compound & space group & system & theory & remark & result & experimental value \\
\hline
Sr2HfSnO6 & P4/m & - & GGA-PBE & - & harmonic mean of the directional hole effective masses 1.190 m₀ & - \\
ordered Ga₁.₅Al₀.₅O₃ & Cm, #8 & under an applied pressure of 10 GPa & HSE06@PBE & - & theoretical minimum vertical band gap 4.652 eV & Ga1.5Al0.5O3 (alloy, monoclinic beta, C2/m): band gap 5.15 eV (film, XPS energy loss onset) \\
Ti₂SrEuO₆ & I-42m, #121 & (100) in-plane biaxial strain of +2%, no out-of-plane cell relaxation & GGA-PBEsol & - & maximum local spin moment 6.439 μB; strain energy 12.01 meV/atom; direction-averaged in-plane stress σip (positive for tension) 8.261 GPa & - \\
SnS & Pnma, #62 & - & PET-MAD-S 1.6 (machine-learned potential) & - & mean atomic volume 25.3 Å3/atom & volume 24.19 Å³/atom (diffraction) \\
NdTe & Fm-3m, #225 & - & GGA-PBE & - & incompressibility 52 GPa & - \\
BaY2Ni2O7 & I4/mmm & - & PBE+U & - & net magnetic moment μ 0.17 μB/atom & - \\
AlGa₂As₃ & I-4m2, #119 & +1% isotropic strain within the (001) plane & HSE06@PBE & - & theoretical bandgap energy 1.16 eV & - \\
B₂NSb & R3m, #160 & - & r²SCAN & - & electronic DOS in a window of about ±0.2 eV centered on the Fermi energy 0.180 states/eV per atom; average Fermi velocity 4.132 10⁵ m/s & - \\
cubic Al₃Ti & - & - & GGA-PBE & - & formation energy -0.38 eV atom⁻¹ & Al3Ti (I4/mmm): formation enthalpy -146.44 kJ/mol, or -0.37944 eV/atom (298 K) \\
beta-Si₃N₄ & P6₃/m, #176 & - & GGA-PBE & without LO-TO splitting & highest Γ-point phonon frequency 1028 cm-1 & highest zone-centre phonon 1047 cm⁻¹ (Raman) \\
Sc₂MgC₂ & P-6m2, #187 & +0.5% isotropic strain within the (0001) plane & AM05 & - & lowest zone-center optical phonon frequency (negative if imaginary) 108.2 cm-1 & - \\
SiC & P6₃/mmc, #194 & - & GGA-PBEsol & doubtful: it includes the strain energy of another functional's geometry & formation energy 0.44 eV atom⁻¹ & SiC (phase not stated): formation enthalpy -62.76 kJ/mol (298 K) \\
ordered ScIn₀.₅Ga₀.₅O₃ & R3, #146 & uniaxial strain ∥ [11-20]: +1.2% & MACE-MPA-0 (machine-learned potential) & - & mean atomic volume 11.8 Å3/atom & - \\
ordered Si₀.₅Sn₀.₅ & P6₃/mmc, #194 & - & LDA & doubtful: it includes the strain energy of another functional's geometry & energy difference ΔE with respect to the P2/c phase 102.5 meV/atom & - \\
ordered Sn₀.₂₅Ge₀.₂₅Si₀.₅O₂ & Cmm2, #35 & - & WC & - & harmonic mean of the directional hole effective masses 1.403 m₀ & - \\
Co6TiSiGe5 & P6mm & -0.75% uniaxial strain along [0001] & GGA-PBEsol & - & net magnetic moment μ 0.01 μB/atom & - \\